Computed values

DFT-r2SCAN predicts that a Mn(Fe) center (4-fold site) in NiFe4CuO8 (C2/m) (with 25% manganese) (remark: doubtful) has a length of lattice vector b of 5.960 Å, a ⟨d_NN⟩ (dopant site, 4-fold coordination) of 1.946 Å and a volume change per atom of 0.018 %. r²SCAN+rVV10 gives a Re(Mo) center in alpha-molybdic anhydride (Pnma) (with 25% rhenium) a length of lattice vector b of 3.720 Å, a c-axis lattice parameter of 3.758 Å and a ⟨d_NN⟩ (dopant site, 4-fold coordination) of 1.837 Å. DFT-r2SCAN gives Co2SrO3 (Cmmm) a length of lattice vector b of 11.36 Å, a c-axis lattice parameter of 3.572 Å, a density of 5.386 g/cm3, an average distance from each atom to its closest neighbor of 1.978 Å and an average distance between Sr and its 8 nearest neighbours of 2.644 Å. DFT-r2SCAN predicts that GaZn2AgBa (C2) has a length of lattice vector b of 10.15 Å, a c-axis lattice parameter of 4.687 Å, a density of 6.538 g/cm3, an average distance from each atom to its closest neighbor of 2.786 Å and an average distance between Ga and its 5 nearest neighbours of 2.636 Å. DFT-r2SCAN predicts that Zr substituting for Sc in ScPtGa (Pnma) (1 in 8) has a length of lattice vector b of 4.320 Å, a c-axis lattice parameter of 7.514 Å, a ⟨d_NN⟩ (dopant site, 14-fold coordination) of 3.039 Å and a volume change per atom of 0.198 %. r²SCAN+D3(BJ) predicts that SO3 (P21/c) has a length of lattice vector b of 4.045 Å and a β angle of the conventional unit cell of 110.0 deg. In the lab, it shows a = 6.2, b = 4.06, c = 9.31 Å (X-ray diffraction, on the paper's own axes). DFT-r2SCAN predicts that a Ge(Bi) center in BiNa2Cs (Pmmn) (with 25% germanium) (remark: doubtful) has a length of lattice vector b of 7.628 Å and a c-axis lattice parameter of 7.811 Å. DFT-r2SCAN predicts that GaHf3O (Cmcm) (remark: doubtful) has a length of lattice vector b of 11.16 Å. DFT-r2SCAN predicts that a Li(Pb) center in plumbic oxide (PbO2) (Pnma) (substitution level 1/8) has a length of lattice vector b of 3.519 Å, a c-axis lattice parameter of 5.445 Å, a ⟨d_NN⟩ (dopant site, 7-fold coordination) of 2.352 Å and a volume change per atom of -2.319 %. DFT-r2SCAN gives Cu7InO4 (C2/m) (remark: doubtful) a length of lattice vector b of 6.001 Å. DFT-r2SCAN gives Cu2GeTe3 (Cm) a length of lattice vector b of 12.65 Å and a c-axis lattice parameter of 4.289 Å. DFT-r2SCAN predicts that Zn5Pd2Mg (C2/m) has a length of lattice vector b of 8.456 Å, a c-axis lattice parameter of 2.847 Å, a density of 7.823 g/cm3, an average distance from each atom to its closest neighbor of 2.602 Å and an average distance between Pd and its 11 nearest neighbours of 2.696 Å.